First-principles data

DFT (PBE) predicts that ordered W0.5Mo0.5C (R-3m) (remark: doubtful: it includes the strain energy of another functional's geometry) has an enthalpy of formation of 0.1 eV atom⁻¹.
TPSS gives hexagonal Mg2Ni (P6222) (remark: doubtful: it includes the strain energy of another functional's geometry) an enthalpy of formation of -0.1 eV atom⁻¹. Experimentally, Mg2Ni (P6222) has a formation enthalpy of -36.3 kJ/mol (calorimetry).
DFT-LDA gives ordered Hf0.5Ti0.5WMo (Imm2) (remark: doubtful: it includes the strain energy of another functional's geometry) an enthalpy of formation of -0.1 eV atom⁻¹.
DFT (PBEsol) gives indium mononitride an enthalpy of formation of 0.0 eV atom⁻¹. Experimentally, it has a formation enthalpy of -4.8 kcal/mol (298 K).
SevenNet-l3i5 (machine-learned potential) gives CaCu5-type LaCu5 an enthalpy of formation of -0.2 eV atom⁻¹. Experimentally, it has a formation enthalpy of -75.7 kJ/mol (298 K).
r2SCAN meta-GGA predicts that Bi2FeAlO6 (P4/mmm) (remark: doubtful: it includes the strain energy of another functional's geometry) has an enthalpy of formation of -1.7 eV atom⁻¹.
LAK gives MnW2Si (Fm-3m) (remark: not the ground state; doubtful: it includes the strain energy of another functional's geometry) an enthalpy of formation of 0.2 eV atom⁻¹.
DFT (PBEsol) predicts that ordered Zr5Al0.5Ga0.5Sb3 (P-31m) has an enthalpy of formation of -0.8 eV atom⁻¹.
optB88-vdW predicts that ordered K0.5Li0.5TaO3 (R3) (remark: doubtful: it includes the strain energy of another functional's geometry) has an enthalpy of formation of -3.0 eV atom⁻¹.
WC predicts that Ba4PbTi5O15 (P4/mmm) (remark: doubtful: it includes the strain energy of another functional's geometry) has an enthalpy of formation of -3.0 eV atom⁻¹.
DFT-LDA predicts that TiMoS3Se (P3m1) has an enthalpy of formation of -1.3 eV atom⁻¹.
PET-OMat-S (machine-learned potential) gives AlAgCu2 (P-3m1) an enthalpy of formation of 0.0 eV atom⁻¹.
WC predicts that ordered Mg0.5Zn0.5O (R3m) (remark: doubtful: it includes the strain energy of another functional's geometry) has an enthalpy of formation of -2.1 eV atom⁻¹.
rev-vdW-DF2 predicts that ordered Sn0.25Ge0.75Se (Pm) has an enthalpy of formation of -0.3 eV atom⁻¹.
MACE-MPA-0 (machine-learned potential) predicts that YGaAl2N4 (Cm) has an enthalpy of formation of -1.1 eV atom⁻¹.
RPBE predicts that AgCuIn (P3m1) (remark: doubtful: it includes the strain energy of another functional's geometry) has an enthalpy of formation of 0.1 eV atom⁻¹.
r2SCAN meta-GGA predicts that antiperovskite Ca3SnO (Pm-3m) has an enthalpy of formation of -1.8 eV atom⁻¹.
r²SCAN+D4 gives alpha-trisilicon tetranitride an enthalpy of formation of -1.3 eV atom⁻¹. Measurements on it find a formation enthalpy of -828.7 kJ/mol, or -1.227 eV/atom (powder, 298.15 K, fluorine combustion calorimetry).
DFT (PBEsol) gives ordered Hf0.5Zr0.5SeTe (P2/m) an enthalpy of formation of -1.1 eV atom⁻¹.
DFT (PBEsol) predicts that Pb3SSeTe (P3m1) has an enthalpy of formation of -0.5 eV atom⁻¹.
DFT (PBE) predicts that Sr2TiRuO6 (I4/m) (remark: doubtful) has an enthalpy of formation of -2.5 eV atom⁻¹.
RPBE gives Ag2PdBr4 (P4/mmm) an enthalpy of formation of -0.3 eV atom⁻¹.
DFT (PBE) gives La2AlLuO6 (Pm) an enthalpy of formation of -3.3 eV atom⁻¹.
PBEsol+D3(BJ)-ATM predicts that ordered InP0.5As0.5 (P-4m2) has an enthalpy of formation of -0.1 eV atom⁻¹.
MS2 predicts that ordered Ga0.5Al0.5P0.5Sb0.5 (P3m1) has an enthalpy of formation of -0.3 eV atom⁻¹.
PW91 gives Pd5Mg3 (Pbam) (remark: doubtful: it includes the strain energy of another functional's geometry) an enthalpy of formation of -0.7 eV atom⁻¹.
MACE-MPA-0 (machine-learned potential) gives Ce2HfO6 (Immm) an enthalpy of formation of -3.6 eV atom⁻¹.
PET-OMat-S (machine-learned potential) predicts that AuNi3 (Pmmm) has an enthalpy of formation of 0.1 eV atom⁻¹.
MACE-MPA-0 (machine-learned potential) gives ordered Sc0.75Ga0.25N (C2/m) an enthalpy of formation of -1.4 eV atom⁻¹.
DFT-LDA gives AlB2N2P (P3m1) (remark: doubtful: it includes the strain energy of another functional's geometry) an enthalpy of formation of -0.8 eV atom⁻¹.
PET-OMat-S (machine-learned potential) predicts that 15R-SiC (R3m) has an enthalpy of formation of -0.3 eV atom⁻¹. Experiment gives it a formation enthalpy of -65.6 kJ/mol (15R, 298 K).
AM05 predicts that TiTa5Ru6 (P2/m) (remark: doubtful: it includes the strain energy of another functional's geometry) has an enthalpy of formation of -0.4 eV atom⁻¹.